Fe4BeSi2B (I4/mcm) was studied in r2SCAN, where its G equals 92 GPa and its Young's modulus of elasticity equals 236 GPa.
HfW$_{15}$B$_{16}$ (C2, No. 5) was studied in r2SCAN, where its V/N equals 10.4 Å³/atom.
Within r2SCAN, Cu$_{2}$GeSe$_{2}$S (Cc, No. 9) is found to have a magnetic moment per atom of 0.00 μB per atom.
Y(NO3)3 (P21/c) was studied in an optimally tuned hybrid (PBE-based), where its tuned short-range Hartree–Fock exchange fraction equals 35.8 % and its second central moment of the Wannier function used in the tuning procedure equals 1.68 Å².
Within r2SCAN, a K-phase YSiO$_{2}$N(113) slab (C2/c, No. 15) (remark: may be polar) is found to have a surface energy γ of 1.50 J/m².
Within HSE06, ordered Hf$_{0.875}$Zr$_{0.125}$O$_{2}$ (I$\bar{4}$m2, No. 119) is found to have a theoretical band gap with SOC of 6.23 eV.
a Pd$_{7}$InGe$_{2}$(112) slab (I4/mmm, No. 139) was studied in r2SCAN, where its surface energy γ equals 1.44 J/m².
Within RPBE, the (110) surface of Al2GeSe (I-42d) is found to have a hydrogen adsorption energy calculated with the RPBE functional of 0.09 eV.
Within r2SCAN, MoAl$_{2}$ (Cmcm, No. 63) is found to have a G of 109 GPa and a Young's modulus of elasticity of 265 GPa.
V24Mo24C24F (P31m) (no spin) was studied in r2SCAN, where its mass per unit volume equals 7.54 g cm⁻³, its E$_{coh}$ equals 6.24 eV atom⁻¹ and its N(E$_{F}$) equals 0.492 per eV per atom.
Within HSE06, as a correction to r2SCAN, a CaMo$_{2}$O$_{4}$(100) slab (I$\bar{4}$m2, No. 119) is found to have an EA (HSE06) of 4.44 eV and an ionization potential from the HSE06 hybrid functional of 6.22 eV.
Within r2SCAN, a Mn$_{3}$Co$_{4}$Al(211) slab (I4/mmm, No. 139) is found to have an electron work function of 4.04 eV.
AgTeO$_{3}$ (P2$_{1}$/m, No. 11) was studied in r2SCAN+rVV10, where its magnetic moment per atom equals 0.00 μB per atom.
The (211) surface of Ta4GaB (P4/nbm) was studied in r2SCAN, where its electron work function equals 4.56 eV.
Within r2SCAN, ScInO (R$\bar{3}$m, No. 166) is found to have an elongation of the Wulff shape of 1.07, a flatness of the crystal's equilibrium form of 1, a largest {hkl} Wulff area fraction of 79 %, an area-weighted mean surface energy from the Wulff construction of 0.68 J/m², a formation energy at a particle size of 5 nm of -2.112 eV atom⁻¹ and a Wadell sphericity of the Wulff polyhedron of 0.85.
a Hf$_{5}$Sn$_{2}$(010) slab (Cmcm, No. 63) (sites: 1) was studied in RPA, on RPBE's structures, where its RPA adsorption energy of H equals 0.05 eV.
Within HSE06, α-cristobalite SiO2 (P41212) is found to have a V/N of 15.1 Å³/atom. In experiments on SiO2 (P41212), the volume is 14.40 Å³/atom (338 K, diffraction).
The (210) surface of antiperovskite Mn3RhN (Pm-3m) was studied in r2SCAN, where its surface energy γ equals 1.87 J/m².
Ti2Ru (I4/mmm) was studied in r2SCAN, where its theoretical bandgap equals 0.00 eV.
The (10$\bar{1}$4) surface of silver tin diselenide (AgSnSe$_{2}$) (R$\bar{3}$m, No. 166) was studied in RPBE, where its electron work function equals 4.52 eV.
CsRe$_{6}$Se$_{8}$I$_{3}$ (P2$_{1}$/c, No. 14) was studied in r2SCAN+rVV10, where its theoretical bandgap equals 1.31 eV.
Ag$_{2}$HgGeTe$_{2}$S$_{2}$ (C2, No. 5) was studied in r2SCAN, where its B$_{0}$ equals 43 GPa.
MnGaGe (P4/nmm, No. 129) was studied in r2SCAN+rVV10, where its mass per unit volume equals 6.98 g cm⁻³, its decomposition energy (negative if stable) equals 33 meV per atom, its E$_{coh}$ equals 3.66 eV atom⁻¹ and its N(E$_{F}$) equals 0.37 per eV per atom.
Within r2SCAN, KHgSb (P6$_{3}$/mmc, No. 194) is found to have a mass per unit volume of 5.78 g cm⁻³, a decomposition energy (negative if stable) of -56 meV per atom, an E$_{coh}$ of 1.75 eV atom⁻¹ and a N(E$_{F}$) of 0.03 per eV per atom.
MgHgCd$_{2}$Se$_{4}$ (I$\bar{4}$2m, No. 121) was studied in HSE06, where its theoretical smallest direct gap equals 1.61 eV.
a Hf$_{3}$Si(110) slab (P4$_{2}$/n, No. 86) was studied in r2SCAN, where its surface energy γ equals 2.06 J/m².
Within r2SCAN+U, Sr$_{7}$Cu$_{8}$ZnO$_{16}$ (Cm, No. 8) is found to have an E$_{f}$ of -1.84 eV atom⁻¹.
Within HSE06, Ba2MnGe2O7 (P-421m) is found to have a maximum atomic magnetic moment μ$_{max}$ of 4.08 μB, a μ_0M_s of 0.00 T and an energy of the lowest non-ferromagnetic order relative to the ferromagnetic state of -2 meV per magnetic atom.
Nb$_{4}$WSi$_{3}$ (I4/mcm, No. 140) was studied in r2SCAN, where its mass per unit volume equals 8.50 g cm⁻³, its decomposition energy (negative if stable) equals -7 meV per atom, its E$_{coh}$ equals 6.60 eV atom⁻¹ and its N(E$_{F}$) equals 0.64 per eV per atom.
Within G0W0 from r2SCAN (with r2SCAN's spin-orbit coupling added), Mg2HgCdS4 (I-42m) is found to have a theoretical G0W0+SOC direct band gap of 3.06 eV and a theoretical G0W0+SOC direct–fundamental gap difference of 0.00 eV.
Within r2SCAN, against HSE06's band edges, a carbon interstitial defect in beta-yttrium disilicate is found to have a donor ionization energy of 3.38 eV, an E$_{A}$ − E$_{V}$ of 4.05 eV and a deepest defect level measured from the nearest band edge of 3.22 eV.
Interstitial Al in Ti3NbC (C2/m) was studied in r2SCAN, where its net cell magnetic moment change ΔM for one added Al atom equals 0.00 μB.